With SevenNet-0 (machine-learned potential), we obtain for Ga3NPAs [No. 44] a volume per atom of 18.5 A^3/atom.
Calculations on MgRu2Ge2 [No. 139] with DFT (r2SCAN) yield a volume per atom of 16.9 A^3/atom.
Calculations on tungsten digermanide [No. 63] with DFT (r2SCAN) yield a volume per atom of 15.4 A^3/atom.
Calculations on Ba2Ta2O7 [No. 12] with DFT (r2SCAN) yield a volume per atom of 20.5 A^3/atom.
Calculations on Cu4In3Sn3Sb2 [No. 8] with MACE-MPA-0 (machine-learned potential) yield a volume per atom of 23.2 A^3/atom.
Calculations on Hf4V3Fe3W2 [No. 166] with DFT-PBEsol yield a volume per atom of 15.3 A^3/atom.
With DFT (r2SCAN), we obtain for BaMg2FeH8 [No. 164] a volume per atom of 10.2 A^3/atom.
Calculations on SnGeTe3 [No. 162] with rVV10 yield a volume per atom of 33.0 A^3/atom.
Calculations on CsRbMgCdSb2 [No. 25] with DFT (r2SCAN) yield a volume per atom of 35.7 A^3/atom.
Calculations on Sr2TaNbO6 [No. 225] with DFT (r2SCAN) yield a volume per atom of 13.2 A^3/atom.
Calculations on TiMoSe2Te2 [C2/m] with rev-vdW-DF2 yield a volume per atom of 23.6 A^3/atom.
With hybrid DFT (HSE06), we obtain for Ca3Ag6Sn5Si [Fmm2] a volume per atom of 23.9 A^3/atom.
With DFT-PBEsol, we obtain for Ru2Rh2Co3 [No. 160] a volume per atom of 12.4 A^3/atom.
Calculations on RhNiAl2 [No. 225] with DFT-PBEsol yield a volume per atom of 12.6 A^3/atom.
With DFT-PBEsol, we obtain for Mg2Ir2Li3Zn [No. 21] a volume per atom of 14.1 A^3/atom.
Calculations on W3SeS4Te [No. 8] with GFN1-xTB (tight binding) (remark: doubtful: it relaxed to a cell whose proportions differ from the given one's by over 8%) yield a volume per atom of 17.7 A^3/atom.
With DFT-PBEsol, we obtain for TiCoRhAl [No. 119] a volume per atom of 13.0 A^3/atom.
With hybrid DFT (HSE06), we obtain for pyrochlore lead pyrotantalate [No. 227] a volume per atom of 14.0 A^3/atom.
Calculations on Ir4AlIn2Sn3 [No. 10] with r2SCAN+rVV10 yield a volume per atom of 18.5 A^3/atom.
With DFT-PBEsol, we obtain for Ca2HfO4 [No. 55] a volume per atom of 13.0 A^3/atom.
With PET-OMAD-S (machine-learned potential), we obtain for MgHg4STe4 [No. 119] a volume per atom of 32.4 A^3/atom.
With DFT (r2SCAN), we obtain for thallium arsenic selenide [No. 160] a volume per atom of 30.1 A^3/atom. When it is measured, the volume is 28.50 Å³/atom (diffraction).
With DFT (r2SCAN), we obtain for K2TlCl3 [No. 71] a volume per atom of 31.9 A^3/atom.
With DFT (r2SCAN), we obtain for K2Ir2TeSe3 [No. 8] a volume per atom of 24.3 A^3/atom.
With DFT (r2SCAN), we obtain for Au4In5Sn3 [No. 121] a volume per atom of 24.2 A^3/atom.
With hybrid DFT (HSE06), we obtain for ordered Mg0.5Zn0.5S [No. 62] a volume per atom of 20.2 A^3/atom.
Calculations on Zr4Ir4SiGe3 [Pm] with DFT-PBEsol yield a volume per atom of 16.3 A^3/atom.
Calculations on Cs4Mg2SnSi [No. 38] with DFT (r2SCAN) yield a volume per atom of 45.2 A^3/atom.
With hybrid DFT (HSE06), we obtain for zircon-type scandium vanadate a volume per atom of 11.7 A^3/atom. Measurements on it find a volume of 11.72 Å³/atom (diffraction).
Calculations on Mg3Au2In3Ge [No. 8] with hybrid DFT (HSE06) yield a volume per atom of 21.9 A^3/atom.
With DFT-PBEsol, we obtain for Mg2PbMnO6 [No. 146] a volume per atom of 10.8 A^3/atom.
Calculations on Y2Ni3InGe4 [P-4m2] with r2SCAN+rVV10 yield a volume per atom of 16.9 A^3/atom.